First-principles data

Mn2Al3Si3O11(OH)3 (space group P2_1/m, #11) by DFT (PBEsol) => enthalpy of formation -2.4 eV per atom
CsCl-type RhGa by B3LYP => enthalpy of formation -0.8 eV per atom [measured: formation enthalpy = -146.4 kJ/mol (powder, high-temperature direct synthesis calorimetry)]
LiOH (space group P4/nmm, #129) by r2SCAN+rVV10 => enthalpy of formation -1.7 eV per atom [measured: formation enthalpy = -487.4 kJ/mol, or -1.684 eV/atom (powder, 298.15 K, solution calorimetry in water)]
B4C (space group Cm, #8) by RPBE => enthalpy of formation -0.1 eV per atom [measured: B4C (R-3m): formation enthalpy = -17.1 kcal/mol, or -0.148 eV/atom (298 K)]
gamma′-Ni3Al by MS2 => enthalpy of formation -0.4 eV per atom [measured: formation enthalpy = -160 kJ/mol (give or take 0.017, at room temperature, by solution calorimetry)]
A15 Mo3Si (space group Pm-3n) by B3LYP => enthalpy of formation -0.2 eV per atom [measured: formation enthalpy = -117 kJ/mol (298 K)]
A15 Nb3Pb (space group Pm-3n, #223) by BLYP => enthalpy of formation 0.2 eV per atom [measured: formation enthalpy = -41.6 kJ/mol (high-temperature direct synthesis calorimetry)]
Nd3Ga3Ge2O10S3 (space group P-62c, #190) by optB86b-vdW => enthalpy of formation -2.3 eV per atom
Be2SiO4 (space group R-3, #148) by BEEF-vdW => enthalpy of formation -2.8 eV per atom [measured: formation enthalpy = -2159 kJ/mol, or -3.1963 eV/atom (298 K)]
fluorite CdF2 (space group Fm-3m, #225) by HSE06 hybrid DFT => enthalpy of formation -2.3 eV per atom [measured: formation enthalpy = -2.42 eV/atom (298 K, thermochemical tables)]
rock salt GdN by vdW-DF3-opt2 => enthalpy of formation -1.8 eV per atom [measured: formation enthalpy = -331 kJ/mol (rock salt)]
Tl2Hg3Te4 (space group C2/c) by PBE+D3 => enthalpy of formation -0.2 eV per atom
Li2EuGeS4 (space group I-42m, #121) by HSE06+D3 => enthalpy of formation -1.5 eV per atom
α-Al2O3 (space group R-3c) by LAK => enthalpy of formation -3.3 eV per atom [measured: formation enthalpy = -1675.7 kJ/mol (α)]
rock salt AgCl (space group Fm-3m, #225) by r2SCAN-L => enthalpy of formation -0.6 eV per atom [measured: formation enthalpy = -30.36 kcal/mol (NaCl type, 298 K)]
Rh2Si (space group Pnma, #62) by r2SCAN+D3 => enthalpy of formation -0.8 eV per atom
diaspore (AlO(OH)) (space group Pnma, #62) by PBE+D3 => enthalpy of formation -2.3 eV per atom [measured: formation enthalpy = -2000 kJ/mol for Al2O3(H2O) (diaspore, 298 K)]
Hg3AsS4Br (space group P6_3mc, #186) by optB86b-vdW => enthalpy of formation -0.2 eV per atom
olivine Tm2ZnS4 by B3LYP => enthalpy of formation -2.0 eV per atom
NbNi3 (space group Pmmn) by B3LYP => enthalpy of formation -0.3 eV per atom [measured: formation enthalpy = -130 kJ/mol (give or take 0.049, by calorimetry)]
Sr2CuO2Br2 (space group I4/mmm) by RPBE (remark: it relaxed far from the starting structure) => enthalpy of formation -1.8 eV per atom
zinc blende MnS by HSEsol => enthalpy of formation -1.2 eV per atom [measured: formation enthalpy = -47.6 kcal/mol (β, sphalerite, 298 K)]
Cu2MgSiS4 (space group Pmn21) by PBE+D3 => enthalpy of formation -0.7 eV per atom
BaSn5 (space group P6/mmm, #191) by r2SCANh => enthalpy of formation -0.3 eV per atom